DFT results

Crystal, Space group, System, Functional, Remark, Result, lab value
Al5P2As3, I-4m2, "(100) surface, 7.9 Å film", DFT (PBEsol), -, ionization energy 5.49 eV, -
hexagonal WSeTe, P6_3mc, "2D sheet, 3 ML", rVV10, doubtful, electron affinity 3.43 eV, -
orthorhombic strontium calcium tin germanide (Sr2Ca2SnGe), Pmn2_1, -, PET-OMat-S (machine-learned potential), -, volume 33.2 Å³ per atom, -
cubic FeW intermetallic, Pm-3m, -, EAM (force field), -, energy of mixing from W and Fe in the Im-3m structure -234.5 meV/atom, -
triclinic SiO2, P1, -, DFT (PBE), -, calculated widest gap near the Fermi level 6.101 eV; calculated gap between filled and empty levels 6.101 eV, SiO2 (phase not stated): band gap = 9.0 eV (indirect)
orthorhombic PtTiSiGe, Pmn2_1, -, PET-OMAD-S (machine-learned potential), -, volume 15.7 Å³ per atom, -
Al2PSb, P3m1, "(11-20) surface, 4.1 Å film", HSE06@PBE, -, electron affinity 3.52 eV, -
orthorhombic Ga4In4As3P5, Amm2, -, revTPSS, -, calculated band gap 0.68 eV, -
MgSiO3, R3c, "(11-20) surface, 7.3 Å film", MACE-MPA-0 (machine-learned potential), -, surface energy 0.84 J/m², -
monoclinic tantalum oxide (Ta2O5), C2/m, -, DFT (PBE), -, mean electronic relative permittivity 3.735; long-wavelength refractive index (mean over directions) 1.933, "Ta2O5 (phase not stated): electronic permittivity = 4.84 (refractive index squared), refractive index = 2.28 (at 400 nm)"
orthorhombic iron nickel silicide (FeNiSi), Cmcm, -, DFT (PBE), not the ground state, magnetic moment 0.61 μB per atom, -
(010) orthorhombic SiGe surface, Ama2, "film thickness: 11.1 Å, termination: H", HSE06@PBE, -, calculated band gap 1.74 eV, "Si0.5Ge0.5 (alloy, amorphous): optical gap = 1.45 eV (film, hydrogenated a-Si,Ge:H, about 50 at.% Ge, glow discharge, Tauc plot)"
orthorhombic gallium sulfide (Ga2S3), Imm2, -, r2SCAN meta-GGA, doubtful: it includes the strain energy of another functional's geometry, formation energy -0.80 eV per atom, "Ga2S3 (Cc): formation enthalpy = -516 kJ/mol (298 K, thermochemical tables)"
(11-20) trigonal NbLiO3 surface, -, t_film = 7.7 Å, WC, doubtful: it includes the strain energy of another functional's geometry, surface energy 1.30 J/m², -
triclinic Pb10S8TeSe, P-1, -, DFT (PBE), -, mean distance from Te to its 6 nearest neighbours 3.188 Å, -
spinel Cu2GeO4, I4_1/amd, -, DFT (PBEsol), -, formation energy -0.95 eV per atom, -
Ti2NbCN2, P-3m1, "(10-10) surface, 10.6 Å film", PET-MAD-S 1.6 (machine-learned potential), -, surface energy 2.90 J/m², -
BiSb3Te6, -, 2D sheet, HSEsol, -, calculated widest gap near the Fermi level 1.035 eV; calculated gap between filled and empty levels 1.035 eV, -
triclinic Al3Ga3As4P2, P1, -, DFT (PBEsol), -, mean electronic relative permittivity 10.66; long-wavelength refractive index (mean over directions) 3.265, -
rhombohedral hafnium tantalum niobium carbide (Hf2Ta2NbC5), R-3m, -, PET-OMAD-S (machine-learned potential), -, formation energy -0.84 eV per atom, -
trigonal PtSeTe, P3m1, "neutral Pt antisite on the Te site, 27-site supercell, all Δμ = 0 relative to the elemental phases", PET-OMAD-S (machine-learned potential), -, formation energy 1.65 eV, -
Zr3Ti2VC6, C2/m, "(010) surface, 4.8 Å film", r2SCAN meta-GGA, -, calculated band gap 0.00 eV, -
LiAlS2, R3m, "Pb substituting for Al, 1 in 7", DFT (PBE), -, net spin moment of the cell 0.998 μB; largest spin moment on one atom 0.220 μB, -
tetragonal lead tin telluride (PbSnTe2), P4/mmm, "(110) surface plane, t_film = 6.4 Å", DFT-LDA, doubtful: it includes the strain energy of another functional's geometry, surface energy 0.22 J/m², -
hexagonal tantalum niobium phosphide (TaNbP2), P-6m2, "(11-20) surface plane, t_film = 5.0 Å", DFT (PBE), -, density of states within about 0.2 eV of the Fermi level 0.965 states/eV per atom, -
rhombohedral Al2SeS, R3m, "2D sheet, 3 ML", PBEsol+D3, -, calculated band gap 1.31 eV, -
monoclinic vanadium nickel telluride (VNi3Te8), C2/m, -, rVV10, -, lattice constant a 13.28 Å; lattice constant b 3.875 Å; lattice constant c 13.23 Å; density 6.890 g/cm³; mean distance to the nearest neighbour 2.633 Å; β of the conventional cell 118.0 °, -
monoclinic CuZnCd2Ge2O8, Pm, -, DFT (PBEsol), -, formation energy -1.32 eV per atom, -
rhombohedral ZnSiN2, R3m, -, PET-MAD-S 1.6+D3(BJ) (machine-learned potential), -, lowest optical phonon at the zone centre (negative if imaginary) 180.9 cm⁻¹, -
orthorhombic palladium nickel silicide (PdNiSi2), Pmn2_1, "(100) surface plane, t_film = 11.9 Å", DFT (PBE), -, surface energy 1.47 J/m², -
Ti5CN4, C2/m, "neutral Ti vacancy (next to 1 C and 5 N), 30-atom cell", r2SCAN meta-GGA, -, density of states within about 0.4 eV of the Fermi level 0.292 states/eV per atom, -
Ni3Fe intermetallic, -, "(111)-oriented slab, ≈10-Å-thick layer", DFT (PBE), -, density of states within about 0.2 eV of the Fermi level 0.862 states/eV per atom; spin polarisation near the Fermi level -63.06 %; largest spin moment on one atom 2.978 μB, -